First-principles data

Calculations on AgCd [Pm$\bar{3}$m] with DFT-PBE yield an elastic stiffness constant C$_{44}$ of 45.75 GPa.

With DFT (LDA), we obtain for B2 RuAl an elastic stiffness constant C$_{44}$ of 139.7 GPa, a Voigt-Reuss-Hill Poisson ratio ν$_{VRH}$ of 0.281, a longitudinal acoustic velocity (polycrystalline average) of 6.901 km/s, a shear sound speed (polycrystalline) of 3.806 km/s and a Debye temperature Θ$_{D}$ from the average sound velocity of 537.8 K. Measurements on RuAl (Pm-3m) find a Poisson's ratio of 0.28 (polycrystal, experimental column of Table 8).

With MACE-MPA-0 (machine-learned potential), we obtain for Ni$_{2}$CoInSb [P3m1] an elastic stiffness constant C$_{44}$ of 52.74 GPa, a Voigt-Reuss-Hill Poisson ratio ν$_{VRH}$ of 0.310, a longitudinal acoustic velocity (polycrystalline average) of 4.623 km/s, a shear sound speed (polycrystalline) of 2.426 km/s and a Debye temperature Θ$_{D}$ from the average sound velocity of 322.4 K.

Calculations on ordered Hg$_{0.5}$Zn$_{0.5}$S [P3m1] with MACE-MPA-0+D3(BJ) (machine-learned potential) yield an elastic stiffness constant C$_{44}$ of 18.05 GPa.

Calculations on LiPdZn$_{2}$ [Fm$\bar{3}$m] (under an applied pressure of 5 GPa) with DFT-PBEsol yield an elastic stiffness constant C$_{44}$ of 82.47 GPa and a Voigt-Reuss-Hill Poisson ratio ν$_{VRH}$ of 0.382.

With PET-OMAD-S (machine-learned potential), we obtain for VMo2TaC4 [R3m] an elastic stiffness constant C$_{44}$ of 187.5 GPa.

With MACE-MPA-0 (machine-learned potential), we obtain for MgSiN$_{2}$ [R3m] (cell parameters taken from MgGeN$_{2}$) an elastic stiffness constant C$_{44}$ of 52.19 GPa.

Calculations on InTe [P6$_{3}$/mmc] (cell parameters taken from InSe) with PBE+D3(BJ) (remark: doubtful) yield an elastic stiffness constant C$_{44}$ of 14.94 GPa and a Voigt-Reuss-Hill Poisson ratio ν$_{VRH}$ of 0.354.

Calculations on Hf$_{2}$ZrNbN$_{4}$ [P$\bar{6}$m2] with PET-MAD-S 1.6 (machine-learned potential) yield an elastic stiffness constant C$_{44}$ of 156.9 GPa, a Voigt-Reuss-Hill Poisson ratio ν$_{VRH}$ of 0.193, a longitudinal acoustic velocity (polycrystalline average) of 6.566 km/s, a shear sound speed (polycrystalline) of 4.048 km/s and a Debye temperature Θ$_{D}$ from the average sound velocity of 590.6 K.

Calculations on CuSe [F-43m] with AM05 yield an elastic stiffness constant C$_{44}$ of 16.96 GPa, a Voigt-Reuss-Hill Poisson ratio ν$_{VRH}$ of 0.434, a longitudinal acoustic velocity (polycrystalline average) of 3.921 km/s, a shear sound speed (polycrystalline) of 1.339 km/s and a Debye temperature Θ$_{D}$ from the average sound velocity of 167.4 K.

With PET-OMat-S (machine-learned potential), we obtain for HfTi$_{2}$N$_{3}$ [P$\bar{3}$m1] an elastic stiffness constant C$_{44}$ of 168.4 GPa, a Voigt-Reuss-Hill Poisson ratio ν$_{VRH}$ of 0.256, a longitudinal acoustic velocity (polycrystalline average) of 7.292 km/s, a shear sound speed (polycrystalline) of 4.177 km/s and a Debye temperature Θ$_{D}$ from the average sound velocity of 633.7 K.

Calculations on Zr$_{2}$NbMo$_{2}$C$_{5}$ [I4/mmm] with PET-MAD-S 1.6 (machine-learned potential) yield an elastic stiffness constant C$_{44}$ of 97.67 GPa.

Calculations on Ca$_{2}$CuAsO$_{4}$ [P4/mmm] with MACE-MPA-0 (machine-learned potential) yield an elastic stiffness constant C$_{44}$ of 19.31 GPa, a Voigt-Reuss-Hill Poisson ratio ν$_{VRH}$ of 0.307, a longitudinal acoustic velocity (polycrystalline average) of 5.947 km/s, a shear sound speed (polycrystalline) of 3.140 km/s and a Debye temperature Θ$_{D}$ from the average sound velocity of 441.8 K.

With PET-OMat-S (machine-learned potential), we obtain for CdCrSeTe [R3m] an elastic stiffness constant C$_{44}$ of 7.45 GPa, a Voigt-Reuss-Hill Poisson ratio ν$_{VRH}$ of 0.398, a longitudinal acoustic velocity (polycrystalline average) of 3.181 km/s, a shear sound speed (polycrystalline) of 1.310 km/s and a Debye temperature Θ$_{D}$ from the average sound velocity of 142.5 K.

With rigid-ion Morse (force field), we obtain for ordered Mg$_{0.5}$Zn$_{0.5}$SnO$_{3}$ [R3] an elastic stiffness constant C$_{44}$ of 47.19 GPa.

With Stillinger-Weber (force field), we obtain for Hg$_{3}$S$_{2}$Se [P3m1] (under an applied pressure of 3 GPa) an elastic stiffness constant C$_{44}$ of 20.17 GPa, a Voigt-Reuss-Hill Poisson ratio ν$_{VRH}$ of 0.359, a longitudinal acoustic velocity (polycrystalline average) of 3.500 km/s, a shear sound speed (polycrystalline) of 1.642 km/s and a Debye temperature Θ$_{D}$ from the average sound velocity of 188.4 K.